Within PBEsol+D3(BJ), monoclinic ordered In0.75Ga0.25Te0.5S0.5 (Pm, #6) (remark: doubtful: it includes the strain energy of another functional's geometry) is found to have a ΔHf of -0.44 eV/atom. ZnSbP (R3m) was studied in DFT (r2SCAN), where its V/N equals 20.4 Å3/atom. tetragonal LiPdCu6 intermetallic (P4/mmm, #123) (superlattice, 1/1 stacking) was studied in MACE-MPA-0 (machine-learned potential), where its ΔHf equals -0.07 eV/atom. Within DFT (r2SCAN), Sc4CoZnAl2 (R-3m) is found to have a DOS near EF (about ±0.4 eV) of 0.458 states/eV per atom, an electron spin polarization in an energy window around EF of 12.14 % and a highest spin magnetic moment among all atomic sites of 1.586 Bohr magnetons. Measurements on BaAg2As2 (I4/mmm) find a volume of 23.02 Å³/atom (295 K, diffraction). tetragonal barium silver arsenide (BaAg2As2) (I4/mmm, #139) was studied in DFT (r2SCAN), where its V/N equals 23.5 Å3/atom. orthorhombic PtAuAl intermetallic (Cmme, #67) (superlattice, 2/2 stacking) was studied in hybrid DFT (HSE06), where its ΔHf equals -0.65 eV/atom. Within SCAN, hexagonal vanadium indium carbide (V2InC) (P63/mmc, #194) is found to have a calculated E_gap of 0.00 eV. Within DFT (r2SCAN), tetragonal ordered Cd0.5Hg0.5Se (P-4m2, #115) (superlattice, 1/1 stacking) is found to have a ρ_calc of 6.674 g/cc, a mean NN distance of 2.664 Å, a unit cell dimension a of 4.366 Å, a c of 6.147 Å, an average distance from Cd to its 4 nearest neighbors of 2.659 Å and an average distance from Hg to its 4 nearest neighbors of 2.681 Å.